DFT results

| Compound | Space group | System | Method | Remark | Result | experimental value |
|---|---|---|---|---|---|---|
| ordered In0.4Ga0.4Al0.2Sb | R3m | - | r²SCAN | - | energy of formation -0.22 eV/atom | - |
| ScTaPbGe3 | C2 | - | r²SCAN | doubtful: it includes the strain energy of another functional's geometry | energy of mixing from ScTaGe4 and ScTaPb4 in the F222 structure 102.3 meV/atom | - |
| As2In3N | I-4m2 | (100) face, 8.1 Å thick layer | PBEsol | doubtful | work function 4.66 eV | - |
| hexagonal antiperovskite BiBa3N | - | Al incorporated on the Bi sublattice, 16.7% Al-doped | PBEsol | - | lattice constant a 7.598 Å; lattice constant c 6.651 Å; mean distance from the doped site to its 12 nearest neighbours 3.933 Å; change in volume per atom 0.239 % | - |
| AlCu | R-3m | (11-20) face, 6.9 Å thick layer | PBEsol | - | mean distance to the nearest neighbour 2.532 Å; distance between the film's outermost nuclei 5.610 Å; shortest distance between two atoms 2.463 Å | - |
| LiNbO3-type lithium tantalate | - | - | PBEsol | - | energy of formation -2.78 eV/atom | formation enthalpy = -1416 kJ/mol (rhombohedral, powder, 298 K, oxide melt solution calorimetry with thermochemical cycle) |
| CuPdSn2 | Pnnm | (010) face, 3.5 Å thick layer | PBEsol | - | work function 4.35 eV | - |
| ordered ScAl0.25Ga0.75O3 | R3 | - | PBE | doubtful: it includes the strain energy of another functional's geometry | energy of formation -2.75 eV/atom | - |
| L11 CuNi | R-3m | - | SevenNet-0 (machine-learned potential) | - | energy of formation 0.02 eV/atom | - |
| Cu3Mg3P4 | P-43m | - | LAK | - | density of states within about 0.4 eV of the Fermi level 0.478 states/eV per atom | - |
| fluorite-type Al2Cu | - | - | WC | - | density of states within about 0.4 eV of the Fermi level 0.283 states/eV per atom | - |
| GeSb2Se2Te2 | R3m | neutral Sb vacancy (next to 6 Se), 28-atom cell, from the pure elements | r²SCAN | doubtful: it includes the strain energy of another functional's geometry | defect formation energy 1.02 eV | - |
| AgBa2Sb | Fm-3m | - | PBEsol | - | volume 34.2 Å³/atom | - |
| RbFe2Bi2 | I4/mmm | Sb substituting for Bi, 25% Sb | AM05 | - | density of states within about 0.4 eV of the Fermi level 0.546 states/eV per atom; spin polarisation near the Fermi level -0.37 %; net spin moment of the cell 8.999 μB; largest spin moment on one atom 2.253 μB | - |
| CoNiSi4 | C2/m | (100) face, 12.3 Å thick layer | PBEsol | - | work function 4.93 eV | - |
| KLaTiO4 | P4/nmm | (100) surface, 9.5 Å film | HSE06 | - | ionization energy 5.30 eV | - |